Simulation summary

LaCo2GeN (space group No. 63) / HSE06 hybrid DFT / calculated E_gap 0.00 eV
MgSnAsP (space group No. 9) / HSE06 hybrid DFT / calculated E_gap 1.69 eV
BaZn2H6 (space group C2/m) / HSE06 hybrid DFT / calculated E_gap 3.16 eV
SrMnF6 (space group No. 166) / GW (G0W0@r2SCAN) / calculated E_gap 6.47 eV
C11H12O5N2 (space group No. 1) / HSE06 hybrid DFT / calculated E_gap 3.69 eV
KTlGeSeS2 (space group No. 2) / HSE06 hybrid DFT / calculated E_gap 2.35 eV
Fe3OF5 (space group No. 65) / HSE06 hybrid DFT / calculated E_gap 1.59 eV
C5H5CdIN6O (space group No. 14) / HSE06 hybrid DFT / calculated E_gap 3.38 eV
Rb2NbBr6 (space group I4/mmm) / HSE06 hybrid DFT / calculated E_gap 1.45 eV
K3InBr6 (space group No. 14) / r2SCAN+rVV10 / calculated E_gap 3.41 eV
C8H11BF4N6O2 (space group No. 2) / HSE06 hybrid DFT / calculated E_gap 4.07 eV
alluaudite-type KCu4(AsO4)3 / r2SCAN+U / calculated E_gap 2.17 eV
Rb3YSc2Te6 (space group No. 12) / HSE06 hybrid DFT / calculated E_gap 1.73 eV
RbVF4·2H2O (space group No. 15) / HSE06 hybrid DFT / calculated E_gap 3.73 eV
YbMg2RuH8 (space group No. 164) / HSE06 hybrid DFT / calculated E_gap 1.94 eV
Mn2ZnIn (space group P4/mmm) / r2SCAN meta-GGA / calculated E_gap 0.00 eV
Rb3Tl3GeO8 (space group R-3m) / HSE06 hybrid DFT / calculated E_gap 2.06 eV
K3Er(SO4)3 (space group Pc) / r2SCAN meta-GGA (remark: 4f levels left out) / calculated E_gap 6.14 eV
chromium antimony trisulfide (CrSbS3) (space group No. 62) / HSE06 hybrid DFT / calculated E_gap 1.63 eV [measured: band gap = 0.9 eV (resistivity against temperature)]
CuClF10 (space group P21/c) / HSE06 hybrid DFT / calculated E_gap 1.82 eV
La2Pd3PtP4 (space group No. 115) / HSE06 hybrid DFT / calculated E_gap 0.00 eV
C20H14N2O8 (space group No. 2) / HSE06 hybrid DFT / calculated E_gap 2.29 eV
Sr8Ga3N8 (space group No. 12) / r2SCAN meta-GGA / calculated E_gap 0.00 eV
AgGa(SeO4)2 (space group No. 147) / HSE06 hybrid DFT / calculated E_gap 4.12 eV